Stillinger-Weber (force field) gives Cd3ZnTe3S (Pmm2, orthorhombic) a volume of 30.0 Å^3/atom.
r²SCAN predicts that Nb4Ni (Fmmm, orthorhombic) (pressurized to 8 GPa) has a volume of 15.8 Å^3/atom.
GGA-PBEsol gives Sc2AsN (P4/mmm, tetragonal) a volume of 15.7 Å^3/atom.
GGA-PBEsol gives Ba2LaLuPd4P4 (C2/m, monoclinic) a volume of 21.2 Å^3/atom.
GGA-PBEsol gives Ti2MoNi (P4/mmm, tetragonal) a volume of 14.2 Å^3/atom.
SG4 predicts that ScPdNi4 (F-43m, cubic) has a volume of 12.4 Å^3/atom.
PET-OMAD-S (machine-learned potential) gives NaLi5Cl3Br3 (P1, triclinic) a volume of 23.6 Å^3/atom.
In experiments on Co (P63/mmc), the volume is 11.07 Å³/atom (diffraction). HSEsol predicts that hcp Co (P63/mmc, hexagonal) has a volume of 10.5 Å^3/atom.
HSE gives In3Ga2P4As (Imm2, orthorhombic) ((001) biaxial strain, ε = -1%) a volume of 23.8 Å^3/atom.
As measured, LaNbO4 (C2/c) has a volume of 13.85 Å³/atom (diffraction). SevenNet-0+D3(BJ) (machine-learned potential) predicts that LaNbO4 (F-43m, cubic) has a volume of 36.7 Å^3/atom.
r2SCAN+rVV10 predicts that 1T-SiTe2 ((0001) biaxial strain, ε = -1.2%) has a volume of 27.5 Å^3/atom.
r2SCAN+D3(BJ)+SOC gives AgAlSiSe4 (I-4) a volume of 24.1 Å^3/atom.
r²SCAN gives Ni2AuAl (P4/mmm, tetragonal) a volume of 12.7 Å^3/atom.
r2SCAN+D3(BJ)-ATM gives CuAl3P2Se2 (P-4m2, tetragonal) ((001) biaxial strain, ε = +2%) a volume of 21.2 Å^3/atom.
mBEEF predicts that NaAsTe2 (R-3m, rhombohedral) has a volume of 28.1 Å^3/atom.
HSE06+D3 predicts that HfZr2Se3S3 (P1) has a volume of 24.5 Å^3/atom.